Compound; Symmetry; Case; Functional; Calculated E_gap [eV]; observed
Cr2NbWN4; P3m1; -; M06-SX; 0.0; -
SiCl3; R-3; under an applied pressure of 0.5 GPa; HSE06+D3; 6.3; -
Sn4GeTe5; I4/mmm; under uniaxial strain of +1.5% in the [001] direction; MS0; 0.0; -
C8H10N14O4; P-1; -; PBEsol0; 3.8; -
ZrV2SeS5; Cm; -; DFT-HSE06; 0.0; -
In2Al5As6P; R3m; -; DFT-HSE06; 1.7; -
Na2ThSb2; P-3m1; -; HSEsol; 1.1; -
LiO2Br; P42/ncm; -; SCAN; 1.9; -
delafossite ScCuO2; R-3m; +4.5% biaxial strain in the (11-20) plane; DFT-HSE06; 3.5; unstrained ScCuO2 (3-layer polytype, R-3m): optical gap = 3.88 eV (powder, UV-vis absorption spectra)
Zn2InSb2; I4/mmm; -; vdW-DF-cx; 0.0; -
In3Al2P2Sb3; R3m; -; rMS-RPBEl; 0.0; -
PtCoCu2Al6; P3m1; -; WC; 0.0; -